r2SCAN meta-GGA gives tetragonal BaSe<sub>3</sub> (barium triselenide) (P-42<sub>1</sub>m) a mean atomic volume of 28.9 Å3/atom. In the lab, it shows a volume of 28.15 Å³/atom (diffraction).
DFT (PBE) gives cubic ReZn (Pm-3m) a mean atomic volume of 14.1 Å3/atom.
DFT (PBE) predicts that orthorhombic Ta<sub>3</sub>CN<sub>2</sub> (Amm2) (+0.75% uniaxial strain along [010]) has a mean atomic volume of 11.7 Å3/atom.
DFT (PBEsol) predicts that monoclinic Ir<sub>2</sub>Co<sub>5</sub>Ni (C2/m) has a mean atomic volume of 11.5 Å3/atom.
DFT (PBEsol) predicts that tetragonal ordered Sn<sub>0.25</sub>Ge<sub>0.625</sub>Si<sub>0.125</sub> (I-42m) (+1% biaxial strain in the (001) plane) has a mean atomic volume of 25.5 Å3/atom.
PBEsol+U predicts that orthorhombic TaSbO<sub>5</sub> (Amm2) has a mean atomic volume of 14.1 Å3/atom.
GFN1-xTB (tight binding) gives NbTi5C2N2 (C2) (-1% biaxial strain in the (001) plane) a mean atomic volume of 10.5 Å3/atom.
r2SCAN+rVV10 predicts that orthorhombic ScPb<sub>2</sub>TaO<sub>6</sub> (Amm2) (-0.5% uniaxial strain along [001]) has a mean atomic volume of 13.6 Å3/atom.